Computed values

Crystal	Space group	System	Theory	Remark	Result	observed
Cd2Mg5S4Se3	R3m	-	mBJ	-	hole mass (harmonic mean over directions) 0.639 m_e	-
BaLaPSe	R3m	on the lattice of SrLaPSe	LAK	-	hole mass (harmonic mean over directions) 0.847 m_e	-
Br4Cl2Cs2S	No. 139	-	DFT-PBEsol	doubtful	hole mass (harmonic mean over directions) 0.951 m_e	-
alpha-B	R-3m	+2.4% biaxial strain in the (11-20) plane	optB88-vdW	-	hole mass (harmonic mean over directions) 0.313 m_e	unstrained B (β-rhombohedral, R-3m): hole mass = 1.8 m_e
C4H5N3O2	No. 1	-1.5% uniaxial strain parallel to [100]	rVV10	-	hole mass (harmonic mean over directions) 1.633 m_e	-
HgK2SSe3Si	No. 8	-	DFT-PBEsol	doubtful	hole mass (harmonic mean over directions) 1.005 m_e	-
Ca2Ga2O5	No. 46	(001) biaxial strain, ε = +2%	rSCAN	doubtful	hole mass (harmonic mean over directions) 1.057 m_e	-
AgCa2S4Sc	No. 10	-	WC	-	hole mass (harmonic mean over directions) 0.522 m_e	-
rhombohedral tungsten(IV) sulfide	-	shear strain of +3% between the [1-100] and [11-20] directions	GFN1-xTB (tight binding)	-	hole mass (harmonic mean over directions) 0.603 m_e; energy relative to the unstrained cell 3.998 meV/atom; shear stress 2.518 GPa	WS2 (single layer, P63/mmc): hole mass = 0.39 m_e (monolayer, film, 300 K, parabolic fit of ARPES bands)
AsS3Sn	No. 148	-	TASK	-	hole mass (harmonic mean over directions) 0.848 m_e	-
SrCdTi2N4	P4mm	-	r2SCAN-L	-	hole mass (harmonic mean over directions) 0.508 m_e	-
GaI4In2Li	No. 10	-	DFT-r2SCAN	-	hole mass (harmonic mean over directions) 0.248 m_e	-
Ga2MnS2Se2	No. 1	-	DFT-r2SCAN	-	hole mass (harmonic mean over directions) 0.495 m_e; shear modulus (Hill average) 22.73 GPa; Young's modulus (Hill average) 57.73 GPa; largest spin moment on one atom 4.364 μB; Poisson's ratio (Hill average) 0.270; longitudinal speed of sound in a polycrystal 4.145 km/s	-
higher manganese silicide Mn4Si7	-	-0.8% uniaxial strain parallel to [001]	LAK	doubtful	hole mass (harmonic mean over directions) 2.426 m_e	-
CH3N3O2S	No. 2	+3% axial strain along [001] at fixed cross-section	DFT (LDA)	-	hole mass (harmonic mean over directions) 5.266 m_e	-
C6H5BrN2	No. 2	external pressure of 4 GPa	GLLB-SC	doubtful	hole mass (harmonic mean over directions) 6.012 m_e	-
AlGaTe3	Pmm2	-	DFT-r2SCAN	-	hole mass (harmonic mean over directions) 0.620 m_e	-
ordered WSe1.5Te0.5	No. 160	-	rVV10	-	hole mass (harmonic mean over directions) 1.024 m_e	-
Ge4RuP4	P1	-2.25% uniaxial strain along [100]	MVS	-	hole mass (harmonic mean over directions) 0.996 m_e	-
B2Ba2CaSe6	No. 12	-	DFT-r2SCAN	-	hole mass (harmonic mean over directions) 0.595 m_e	-
C6H2B2Cl2O4	P-1	at 2 GPa	r2SCAN+D4	doubtful	hole mass (harmonic mean over directions) 1.479 m_e	-
BaP2O4H4	Ccce	+1% uniaxial strain along [001]	r2SCAN+D4	-	hole mass (harmonic mean over directions) 1.511 m_e	-
CdHg4MgS6	No. 8	+1.6% axial strain along [100] at fixed cross-section	DFT-r2SCAN	-	hole mass (harmonic mean over directions) 0.288 m_e; energy relative to the unstrained cell 1.501 meV/atom; uniaxial stress, positive in tension 1.289 GPa	-
C2H6Zn	No. 14	-	HSE06+D3	doubtful	hole mass (harmonic mean over directions) 1.940 m_e	-